First-principles data

SnSi₅C₆ (space group P3m1), at p = 1.5 GPa by PBEsol => a-axis lattice constant 3.150 Å, unit-cell parameter c 15.54 Å, ρ_calc 4.119 g/cm³, average nearest-neighbor distance 1.892 Å, minimum first-shell coordination distance d_min of C 1.837 Å, longest center-to-vertex distance in the C coordination polyhedron 2.044 Å
Cd7S3Se2Te2 (space group Imm2) by PBE => a-axis lattice constant 4.387 Å, length of lattice vector b 30.80 Å, unit-cell parameter c 6.174 Å, ρ_calc 5.161 g/cm³, average nearest-neighbor distance 2.640 Å, minimum first-shell coordination distance d_min of S 2.572 Å
CdLa₂Se₄ (space group I4̄2d) by PBE => a-axis lattice constant 8.946 Å, unit-cell parameter c 9.411 Å, ρ_calc 6.227 g/cm³, average nearest-neighbor distance 2.875 Å [expt.: CdLa2Se4 (Th3P4 type, I-43d): density = 6.63 g/cm³]
MnSrSbF (space group P4/nmm) by PBEsol => a-axis lattice constant 4.209 Å, unit-cell parameter c 9.366 Å, ρ_calc 5.671 g/cm³, average nearest-neighbor distance 2.572 Å, minimum first-shell coordination distance d_min of Mn 2.655 Å, longest center-to-vertex distance in the Mn coordination polyhedron 2.976 Å
Sn₄AuPd₆Ag (space group C2/m), (001)-plane biaxial strain: +2% by PBEsol => a-axis lattice constant 14.06 Å, length of lattice vector b 4.641 Å, unit-cell parameter c 7.782 Å, ρ_calc 11.50 g/cm³, average nearest-neighbor distance 2.713 Å, minimum first-shell coordination distance d_min of Ag 2.830 Å
ZnSn₂MgO₄ (space group P4mm) by rev-vdW-DF2 => a-axis lattice constant 3.875 Å, unit-cell parameter c 9.389 Å, ρ_calc 4.606 g/cm³, average nearest-neighbor distance 2.064 Å
SbTaSe₄ (space group P6̄m2), (0001)-plane biaxial strain: -2% by PBE+D3(BJ) => a-axis lattice constant 3.451 Å, unit-cell parameter c 13.13 Å, ρ_calc 7.587 g/cm³, average nearest-neighbor distance 2.685 Å, minimum first-shell coordination distance d_min of Se 2.602 Å, longest center-to-vertex distance in the Se coordination polyhedron 2.768 Å
BiSbTe₃ (space group R3m), at p = 8 GPa by PBEsol => a-axis lattice constant 3.977 Å, unit-cell parameter c 30.04 Å, ρ_calc 8.642 g/cm³, average nearest-neighbor distance 3.028 Å, minimum first-shell coordination distance d_min of Sb 2.989 Å, longest center-to-vertex distance in the Sb coordination polyhedron 3.053 Å
Al₉Zn₂IrEu₂ (space group Cmcm) by PBE+U => a-axis lattice constant 14.21 Å, length of lattice vector b 7.639 Å, unit-cell parameter c 9.568 Å
diantimony tritelluride (space group R3̄m), at p = 3 GPa by PBE+D3(BJ) => a-axis lattice constant 4.186 Å, unit-cell parameter c 29.10 Å, ρ_calc 7.066 g/cm³, average nearest-neighbor distance 2.993 Å, minimum first-shell coordination distance d_min of Te 2.967 Å, longest center-to-vertex distance in the Te coordination polyhedron 3.095 Å [expt.: Sb2Te3 (R-3m) at ambient pressure: a = 4.25 Å; Sb2Te3 (tetradymite, R-3m) at ambient pressure: density = 6.44 g/cm³]
PdNiSi4 (space group R-3m), at 2.5 GPa by PBEsol => a-axis lattice constant 3.917 Å, unit-cell parameter c 19.31 Å, ρ_calc 5.388 g/cm³, average nearest-neighbor distance 2.352 Å, mean bond length between the Pd site and its 8 nearest neighbours 2.452 Å
Ba2FeMoSe6 (space group I4/m), at 3 GPa by PBEsol (remark: doubtful) => a-axis lattice constant 6.399 Å, unit-cell parameter c 11.39 Å, ρ_calc 6.409 g/cm³, average nearest-neighbor distance 2.586 Å, minimum first-shell coordination distance d_min of Se 2.330 Å, longest center-to-vertex distance in the Se coordination polyhedron 2.667 Å
Ti₃NbC₄ (space group Pmmm), (001)-plane biaxial strain: -2.4% by PBEsol => a-axis lattice constant 2.998 Å, length of lattice vector b 4.232 Å, unit-cell parameter c 6.218 Å, ρ_calc 5.990 g/cm³, average nearest-neighbor distance 2.116 Å, minimum first-shell coordination distance d_min of Ti 2.116 Å
Cu₉EuSi₄ (space group I4/mcm) by PBE+U => a-axis lattice constant 8.160 Å, unit-cell parameter c 11.65 Å
Zn₆S₅Se (space group P3m1) by PBEsol => a-axis lattice constant 3.820 Å, unit-cell parameter c 18.76 Å, ρ_calc 4.424 g/cm³, average nearest-neighbor distance 2.329 Å
hexagonal close-packed aluminium by PBE => a-axis lattice constant 2.857 Å, unit-cell parameter c 4.706 Å, ρ_calc 2.695 g/cm³, average nearest-neighbor distance 2.857 Å, shortest Al–X distance (X any atom) 2.857 Å [expt.: Al (phase not stated): density = 2.7 g/cm³ (4.2 K, 99.7% purity)]
BAlNSb (space group Pmm2), at p = 3 GPa by PBEsol => a-axis lattice constant 2.759 Å, length of lattice vector b 3.746 Å, unit-cell parameter c 5.400 Å, ρ_calc 5.165 g/cm³, average nearest-neighbor distance 1.875 Å, minimum first-shell coordination distance d_min of N 1.566 Å
Ti₂SnPb₃O₉ (space group Cm), -0.5% [010] uniaxial strain by LDA (remark: doubtful: the cell may not be fully relaxed) => a-axis lattice constant 9.814 Å, unit-cell parameter c 6.849 Å, ρ_calc 8.762 g/cm³, average nearest-neighbor distance 2.013 Å, minimum first-shell coordination distance d_min of O 1.808 Å, longest center-to-vertex distance in the O coordination polyhedron 2.100 Å
antifluorite dipotassium telluride by r²SCAN => a-axis lattice constant 8.187 Å, ρ_calc 2.491 g/cm³, average nearest-neighbor distance 3.545 Å, minimum first-shell coordination distance d_min of K 3.545 Å, longest center-to-vertex distance in the K coordination polyhedron 3.545 Å [expt.: a = 8.152 Å (diffraction), density = 2.52 g/cm³ (fluorite, pycnometric)]
t-tellurium, +2.4% [11̄00] uniaxial strain by PBEsol => a-axis lattice constant 4.369 Å, unit-cell parameter c 5.907 Å, ρ_calc 6.604 g/cm³, average nearest-neighbor distance 2.896 Å, minimum first-shell coordination distance d_min of Te 2.893 Å, longest center-to-vertex distance in the Te coordination polyhedron 2.901 Å [expt.: unstrained Te (A8, P3121): a = 4.46, c = 5.93 Å, density = 6.2 g/cm³ (293 K)]
Ge5Sn3 (space group P3m1), -3.6% uniaxial strain along [0001] by PBE => a-axis lattice constant 4.338 Å, unit-cell parameter c 13.61 Å, ρ_calc 5.386 g/cm³, average nearest-neighbor distance 2.550 Å, minimum first-shell coordination distance d_min of Sn 2.622 Å, longest center-to-vertex distance in the Sn coordination polyhedron 2.817 Å
NbTaCu₂O₆ (space group R3), at p = 6 GPa by PBEsol => a-axis lattice constant 5.124 Å, unit-cell parameter c 14.05 Å, ρ_calc 7.749 g/cm³, average nearest-neighbor distance 1.950 Å, mean bond length between the Cu site and its 6 nearest neighbours 2.389 Å
Mo₄SeTe₇ (space group P3m1), -1% [11̄00] uniaxial strain by rev-vdW-DF2 => a-axis lattice constant 3.493 Å, unit-cell parameter c 28.01 Å, ρ_calc 7.559 g/cm³, average nearest-neighbor distance 2.701 Å, minimum first-shell coordination distance d_min of Mo 2.569 Å, longest center-to-vertex distance in the Mo coordination polyhedron 2.743 Å
Nb₂SrPbO₆ (space group P4/mmm) by r²SCAN => a-axis lattice constant 4.043 Å, unit-cell parameter c 8.118 Å, ρ_calc 7.216 g/cm³, average nearest-neighbor distance 2.185 Å, minimum first-shell coordination distance d_min of Pb 2.859 Å, longest center-to-vertex distance in the Pb coordination polyhedron 2.899 Å